1. C5H5BO4 in P21/c, -2.4% biaxial strain in the (001) plane: vdW-DF hole mass (harmonic mean over directions) 2.350 m_e
2. monoclinic Pb2Ti4O9F2 in C2/m, no. 12, under biaxial strain of -2% in the (010) plane: GLLB-SC hole mass (harmonic mean over directions) 1.803 m_e
3. tetragonal Ca3Sc2O6 in I4/mmm, no. 139, using the Ca3Al2O6 cell parameters: LAK hole mass (harmonic mean over directions) 1.115 m_e
4. Ag4SiGeS6 in P1: DFT-PBEsol hole mass (harmonic mean over directions) 0.471 m_e
5. monoclinic C16H28CuN2O2 in C2/c, no. 15, under biaxial strain of -2.25% in the (100) plane: HSE06+D3 (remark: doubtful) hole mass (harmonic mean over directions) 6.024 m_e
6. monoclinic Cd3Zn2Te4Se in Cm, no. 8, pressurized to 3 GPa: DFT-PBEsol hole mass (harmonic mean over directions) 0.169 m_e
7. rhombohedral KLuS2 in R-3m, no. 166: PBEsol+D3 hole mass (harmonic mean over directions) 0.467 m_e
8. monoclinic C6H5NO3 in P2_1/m, no. 11, pressurized to 2 GPa: r²SCAN+D3(BJ)-ATM hole mass (harmonic mean over directions) 1.952 m_e
9. C22H24S2 in P-1: optB88-vdW (remark: doubtful) hole mass (harmonic mean over directions) 4.271 m_e
10. CsInMo2O8 in P-3m1, +1.2% uniaxial strain along [11-20]: DFT (r2SCAN) (remark: doubtful) hole mass (harmonic mean over directions) 3.404 m_e
11. orthorhombic SrCu2SiTe4 in I222, no. 23: TASK (remark: doubtful: the gap is so narrow that the bands may be inverted) hole mass (harmonic mean over directions) 0.343 m_e
12. triclinic Ag2Zn2AlGaSe6 in P1, no. 1, uniaxial strain ∥ [010]: -4.5%: r²SCAN+D3(BJ) hole mass (harmonic mean over directions) 0.836 m_e, energy relative to the unstrained cell 9.137 meV/atom, uniaxial stress, positive in tension -2.591 GPa
13. C10H4O2S4 in P-1: r²SCAN+D3(BJ) (remark: doubtful) hole mass (harmonic mean over directions) 3.163 m_e
14. CaHfN2 in I41/amd: DFT (r2SCAN) hole mass (harmonic mean over directions) 0.588 m_e
15. orthorhombic K3AgH4 in Imm2, no. 44: hybrid DFT (HSE06) (remark: doubtful) hole mass (harmonic mean over directions) 1.433 m_e
16. Ga8Se5S3 in P3m1: DFT (LDA) hole mass (harmonic mean over directions) 0.339 m_e
17. Cu4I3Cl in P-43m, -1.5% biaxial strain in the (001) plane: DFT (r2SCAN) hole mass (harmonic mean over directions) 0.576 m_e, energy relative to the unstrained cell 1.953 meV/atom, mean in-plane stress, positive in tension -0.623 GPa
18. wurtzite ZnS: DFT (LDA) hole mass (harmonic mean over directions) 0.432 m_e [measured: hole mass = 1.4 m_e (along c, top)]
19. trigonal BaB2O3F2 in P31m, no. 157: SCAN+rVV10 (remark: doubtful) hole mass (harmonic mean over directions) 1.835 m_e
20. tetragonal BaPbMo2O8 in I-4, no. 82: revTPSS hole mass (harmonic mean over directions) 2.747 m_e
21. zircon-type ScPO4, uniaxially strained by +2.4% along [100], zero transverse strain: DFT-PBEsol hole mass (harmonic mean over directions) 2.474 m_e, energy relative to the unstrained cell 4.423 meV/atom, uniaxial stress, positive in tension 5.941 GPa
22. trigonal Ag3AlGa2S6 in P31c, no. 159: SG4 hole mass (harmonic mean over directions) 0.576 m_e
23. triclinic Li2AgTaSeS3 in P1, no. 1: DFT (r2SCAN) hole mass (harmonic mean over directions) 2.122 m_e
24. trigonal CaBiPO6 in P312, no. 149: LMBJ (remark: doubtful) hole mass (harmonic mean over directions) 5.744 m_e